In experiments on TaO2 (I41/a), the volume is 11.31 Å³/atom (diffraction). rutile TaO2 (P42/mnm) was studied in SevenNet-0 (machine-learned potential), where its volume per atom equals 12.0 Å³/atom.

Experimentally, CaO (Fm-3m) at ambient pressure has a volume of 13.95 Å³/atom (298 K, diffraction). Within PW91, rock-salt CaO (Fm-3m) (at 12 GPa) is found to have a volume per atom of 12.9 Å³/atom.

Ba<sub>2</sub>ZrTiO<sub>6</sub> (Fm-3m) was studied in SevenNet-l3i5 (machine-learned potential), where its volume per atom equals 14.2 Å³/atom.

ZrNbN2 (R-3m) was studied in DFT (r2SCAN), where its volume per atom equals 11.4 Å³/atom.

Cd6S2Se3Te (P31m) (-1.2% uniaxial strain along [0001]) was studied in MACE-MPA-0 (machine-learned potential), where its volume per atom equals 29.6 Å³/atom.

Within PET-OMat-S (machine-learned potential), RuCo<sub>3</sub>GeSi<sub>3</sub> (R3) (-1.5% equibiaxial strain in (0001)) is found to have a volume per atom of 11.7 Å³/atom.

When unstrained Ca3SiO (Pnma) is measured, the volume is 20.98 Å³/atom (diffraction). Ca<sub>3</sub>SiO (Imma) (+2% equibiaxial strain in (001)) was studied in DFT (PBE), where its volume per atom equals 21.8 Å³/atom.

Within MACE-MPA-0 (machine-learned potential), ReRu<sub>9</sub> (P-6m2) (-1% equibiaxial strain in (0001)) is found to have a volume per atom of 13.8 Å³/atom.

Within DFT (r2SCAN), Si<sub>4</sub>GeSn<sub>3</sub> (Cm) is found to have a volume per atom of 25.6 Å³/atom.

AlBN2 (R3m) (+2% biaxial strain in the (0001) plane) was studied in DFT (PBE), where its volume per atom equals 8.6 Å³/atom.

GeSi<sub>3</sub> (Pmm2) (external pressure of 4 GPa) was studied in PET-OMAD-S (machine-learned potential), where its volume per atom equals 19.7 Å³/atom.

Within SCAN, InAl<sub>4</sub>P<sub>5</sub> (R3m) (-3% axial strain in the [0001] direction) is found to have a volume per atom of 21.0 Å³/atom.